Computed values

## Nb2WAu2 (I4/mmm)
r2SCAN results
heat of formation: -0.1 eV atom⁻¹

## InIBr2 (#12)
optB86b-vdW results
magnetic moment: 0.0 μB/atom

## AgAuF4 (I4/mcm)
HSE06 results
theoretical min. direct gap: 2.76 eV

## Ti2ThH6 (#146), temperature: 300
PET-OMat, anharmonic (SCPH) (on a structure that the potential relaxed and DFT didn't) results
static frequency of the softest supercell mode at 300 K from SCPH with an MLIP: 58 cm⁻¹
static frequency of the softest cell-doubling mode at 300 K (SCPH, machine-learned potential): 58 cm⁻¹
σ^A(300 K) from SCPH using an ML potential: 0.51
vibrational free energy F_vib at T = 300 K (SCPH, ML potential): 120.2 meV atom⁻¹
temperature above which the structure is dynamically stable by SCPH with a machine-learning interatomic potential: 0.0 K

## CsNaZrO3 (Cmcm)
r2SCAN+rVV10 results
theoretical min. direct gap: 4.81 eV

## Fe4K13O17 (#82)
r2SCAN+U results
magnetic moment: 0.0 μB/atom

## ScSeBr (Pmmn)
r2SCAN+rVV10 results
heat of formation: -2.0 eV atom⁻¹

## Be4ZnMgN4 (#10)
HSEsol results
theoretical energy band gap: 4.9 eV

## Lu3Ru11B4 (P6/mmm)
r2SCAN results
heat of formation: -0.3 eV atom⁻¹

## GdCI (#12)
r2SCAN+rVV10 results
heat of formation: -1.0 eV atom⁻¹

## CrCs2O3 (#12)
r2SCAN+U results
mean atomic volume: 22 Å3/atom

## Os2K3O7 (#139)
r2SCAN results
largest atomic magnetic moment: 0.71 μ_B
net magnetization: 0.00 T
abs((N_↑ − N_↓)/(N_↑ + N_↓)) at E_F: 0.0 %
energy gain of the FM state over the most stable alternative spin configuration: -107 meV per magnetic atom

## BiPbIr2Zr2 (#115)
r2SCAN results
theoretical energy band gap: 0.0 eV

## ZnFe3Ge2 (#191)
r2SCAN results
largest atomic magnetic moment: 2.31 μ_B
net magnetization: 0.00 T
abs((N_↑ − N_↓)/(N_↑ + N_↓)) at E_F: 0.0 %
energy gain of the FM state over the most stable alternative spin configuration: -24.2 meV per magnetic atom

## rhombohedral elemental antimony (#166)
PBE results
mean atomic volume: 32 Å3/atom
experiment: volume = 30.21 Å³/atom (299 K, diffraction)

## TcMoTaTe6 (#1)
DD-r2SCANH with spin-orbit coupling results
smallest vertical gap relative to the band gap E_g, both from DD-r2SCANH: 0.00 eV

## Ga3Ti (#221)
r2SCAN results
magnetic moment: 0.0 μB/atom

## SrLi2Sb2 (#139)
PBE results
crystallographic density D_x: 4.45 g/cm³
energy above the lowest-energy combination of other phases: 20 meV atom⁻¹
cohesive energy: 2.79 eV atom⁻¹
electronic density of states at the Fermi level N(E_F): 0.19 per eV per atom

## lithium bromide (LiBr) (#216)
PBE results
heat of formation: -1.6 eV atom⁻¹
experiment: LiBr (NaCl type, Fm-3m): formation enthalpy = -83.9 kcal/mol (298 K)

## VKOF3 (#36)
PBEsol results
frontier d-band width: 1.35 eV
largest transfer integral within the frontier d-band manifold: 0.168 eV
number of dimensions spanned by the strong hopping paths: 2
frontier d-level spread: 0.00 eV

## Ta3NiS6 (#8)
r2SCANh results
mean atomic volume: 18 Å3/atom

## AlLiSiI6Br2 (#198)
r2SCAN results
mean atomic volume: 42 Å3/atom

## Fe2RbCl2F5 (#11)
r2SCAN+rVV10 results
shear elastic modulus: 11 GPa
modulus of elasticity: 27 GPa

## PtSc2Si (#38)
r2SCAN results
theoretical energy band gap: 0.0 eV

## TaSbO4F2 (#74)
r2SCAN results
theoretical min. direct gap: 3.49 eV

## SnCs2S3 (#12)
r2SCAN results
mean atomic volume: 37 Å3/atom

## Ta2ScRbO7 (#119)
HSE06 results
theoretical energy band gap: 3.6 eV

## lithium hexafluorohafnate (Li2HfF6) (#162)
r2SCAN0 results
mean atomic volume: 11 Å3/atom
experiment: volume = 11.06 Å³/atom (293 K, diffraction)

## Lu4B3C4 (#12)
r2SCAN results
crystallographic density D_x: 9.40 g/cm³
energy above the lowest-energy combination of other phases: -14 meV atom⁻¹
cohesive energy: 6.68 eV atom⁻¹
electronic density of states at the Fermi level N(E_F): 0.16 per eV per atom

## NaSi2B12O5 (#12)
r2SCAN+rVV10 results
heat of formation: -1.3 eV atom⁻¹

## iodic anhydride (I2O5) (#14)
diffusion Monte Carlo on cohesion (with LDA's fixed nodes) results
DMC cohesive energy: 2.34 eV atom⁻¹

## scandium orthoaluminate (ScAlO3) (#194)
r2SCAN+U results
mean atomic volume: 10 Å3/atom
experiment: ScAlO3 (Pnma): volume = 9.30 Å³/atom (diffraction)